{"compound": "ordered Sn0.125Si0.875", "space_group": "I-42m, No. 121", "method": "PET-MAD-S 1.6 (machine-learned potential)", "elastic stiffness c44 [GPa]": 59.70, "Poisson's ratio (Voigt–Reuss–Hill average)": 0.247, "empirically estimated Vickers hardness [GPa]": 7.278, "polycrystalline longitudinal sound velocity [km s⁻¹]": 6.906, "transverse sound velocity vt of the polycrystalline aggregate [km s⁻¹]": 4.002, "elastic-constant Debye temperature TD [K]": 473.7}
{"compound": "fcc Li", "method": "PBE", "elastic stiffness c44 [GPa]": 11.37, "Poisson's ratio (Voigt–Reuss–Hill average)": 0.321, "experimental value": "Li (phase not stated): Poisson's ratio 0.359 (83 K)"}
{"compound": "In3ScO6", "space_group": "R3, No. 146", "method": "SevenNet-l3i5 (machine-learned potential)", "elastic stiffness c44 [GPa]": 60.59, "Poisson's ratio (Voigt–Reuss–Hill average)": 0.326, "polycrystalline longitudinal sound velocity [km s⁻¹]": 6.171, "transverse sound velocity vt of the polycrystalline aggregate [km s⁻¹]": 3.133, "elastic-constant Debye temperature TD [K]": 445.3}
{"compound": "ordered W0.5Mo0.5N", "space_group": "P63/mmc, No. 194", "method": "PET-MAD-S 1.6 (machine-learned potential)", "elastic stiffness c44 [GPa]": 192.0, "Poisson's ratio (Voigt–Reuss–Hill average)": 0.262, "polycrystalline longitudinal sound velocity [km s⁻¹]": 6.434, "transverse sound velocity vt of the polycrystalline aggregate [km s⁻¹]": 3.656, "elastic-constant Debye temperature TD [K]": 560.2}
{"compound": "wurtzite InAs", "space_group": "P63mc", "method": "GFN1-xTB (tight binding)", "elastic stiffness c44 [GPa]": 11.30, "Poisson's ratio (Voigt–Reuss–Hill average)": 0.373, "empirically estimated Vickers hardness [GPa]": 2.216, "polycrystalline longitudinal sound velocity [km s⁻¹]": 3.600, "transverse sound velocity vt of the polycrystalline aggregate [km s⁻¹]": 1.618, "elastic-constant Debye temperature TD [K]": 178.7, "experimental value": "InAs (F-43m): Poisson's ratio 0.282 (isotropic average of measured elastic constants), Knoop hardness 380 kgf/mm² (25 g load, orientation-dependent), longitudinal speed of sound 4.35 km/s, transverse speed of sound 2.35 km/s, Debye temperature 249 K (bulk value)"}
{"compound": "Sc2Ag2Sn", "space_group": "P4/mbm, No. 127", "method": "PET-OMat-S (machine-learned potential)", "elastic stiffness c44 [GPa]": 45.54, "Poisson's ratio (Voigt–Reuss–Hill average)": 0.306, "polycrystalline longitudinal sound velocity [km s⁻¹]": 4.295, "transverse sound velocity vt of the polycrystalline aggregate [km s⁻¹]": 2.271, "elastic-constant Debye temperature TD [K]": 273.9}
{"compound": "MoN", "space_group": "P63/mmc, No. 194", "system": "lattice fixed to that of NbN", "method": "PET-MAD-S 1.6 (machine-learned potential)", "elastic stiffness c44 [GPa]": 103.4}
{"compound": "SnGe4", "space_group": "R3m", "method": "MACE-MPA-0 (machine-learned potential)", "elastic stiffness c44 [GPa]": 26.26, "Poisson's ratio (Voigt–Reuss–Hill average)": 0.297, "empirically estimated Vickers hardness [GPa]": 4.445, "polycrystalline longitudinal sound velocity [km s⁻¹]": 4.383, "transverse sound velocity vt of the polycrystalline aggregate [km s⁻¹]": 2.355, "elastic-constant Debye temperature TD [K]": 265.6}
{"compound": "fcc Rh", "method": "PBEsol", "elastic stiffness c44 [GPa]": 203.4, "experimental value": "C44 184 GPa (single crystal)"}
{"compound": "GeCdZn4O6", "space_group": "R3", "method": "CHGNet 0.3.0 (machine-learned potential)", "elastic stiffness c44 [GPa]": 14.12, "Poisson's ratio (Voigt–Reuss–Hill average)": 0.387, "polycrystalline longitudinal sound velocity [km s⁻¹]": 4.475, "transverse sound velocity vt of the polycrystalline aggregate [km s⁻¹]": 1.919, "elastic-constant Debye temperature TD [K]": 272.4}
{"compound": "NbAs", "space_group": "I41md, No. 109", "method": "r²SCAN", "elastic stiffness c44 [GPa]": 88.79, "Poisson's ratio (Voigt–Reuss–Hill average)": 0.269, "polycrystalline longitudinal sound velocity [km s⁻¹]": 6.117, "transverse sound velocity vt of the polycrystalline aggregate [km s⁻¹]": 3.440, "elastic-constant Debye temperature TD [K]": 438.2, "experimental value": "Debye temperature 450 K (Weyl semimetal phase, single crystal, calorimetric, thermal relaxation calorimetry)"}
{"compound": "Cd2AsH", "space_group": "P4/mmm, No. 123", "method": "PET-OMAD-S (machine-learned potential)", "elastic stiffness c44 [GPa]": 22.11, "Poisson's ratio (Voigt–Reuss–Hill average)": 0.348}